[DFT-r2SCAN] SrS2O6, Cl substituting for S in a sheet, 12.5% Cl: electron affinity = 4.7 eV
[DFT (LDA)] Ge5C (P-3m1), neutral C vacancy, 36-atom supercell, Ge-rich conditions (remark: doubtful: it includes the strain energy of another functional's geometry): formation energy = 0.6 eV
[MS-PBEl] CaZn2Al2 intermetallic (I4/mmm) (remark: doubtful: it includes the strain energy of another functional's geometry): formation energy = -0.3 eV/atom
[TM] H4CoO2Br2 (C2/m), Se substituting for Br, 1 in 6: net spin moment of the cell = 8.001 μB, largest spin moment on one atom = 2.558 μB
[r2SCAN+SOC] vanadium selenide (V5Se4) (I4/m), Lu-for-vanadium substitution (12-fold site), 1/15 substitution: density of states within about 0.4 eV of the Fermi level = 0.721 states/eV per atom
[DFT-r2SCAN] hcp titanium: density of states within about 0.4 eV of the Fermi level = 1.170 states/eV per atom
[LAK] zinc hafnium tin oxide (Zn2HfSnO6) (P21/c) (remark: doubtful: it includes the strain energy of another functional's geometry): formation energy = -2.4 eV/atom
[DFT-r2SCAN] Ca3GeN3 (R-3): lattice constant a = 9.196 Å, lattice constant c = 9.302 Å, density = 3.435 g/cm³, mean distance to the nearest neighbour = 2.120 Å, mean distance from Ge to its 3 nearest neighbours = 1.903 Å [experiment: a = 9.208, c = 9.268 Å (powder X-ray diffraction)]
[DFT-r2SCAN] lanthanum rhodium germanide (LaRhGe) (C2/m), (0 0 1) facet, 5.2 Å thick: work function = 2.4 eV
[HSE12s] Sr2ZnWO6 (I4/m), (100) surface, 11.1 Å film: electron affinity = 2.6 eV
[SCAN+rVV10] MgAgCu2 intermetallic (I4/mmm), (1 0 0) facet, 3.8 Å thick: work function = 4.0 eV
[mBEEF] BiCoAsO5 (P-1), neutral interstitial Li, pure-element reservoirs, 32-atom supercell (remark: doubtful: it includes the strain energy of another functional's geometry): formation energy = -0.8 eV
[MACE-MPA-0 (machine-learned potential)] Ti4GeN3 (P63/mmc): elastic constant C44 = 146.4 GPa, Poisson's ratio (Hill average) = 0.240
[SG4] Pb3S2Se (Immm), (010) surface, 12.0 Å film: electron affinity = 3.2 eV
[DFT-HSE06] vanadium boride (V3B4) (Immm), (0 1 0) facet, 7.5 Å thick (remark: doubtful: it includes the strain energy of another functional's geometry): surface energy = 4.5 J/m2
[r2SCAN+D3(BJ)] Sn3S4Se2 (C2/m), 2D sheet, thickness of 2 layers (remark: doubtful): electron effective mass = 0.35 m_e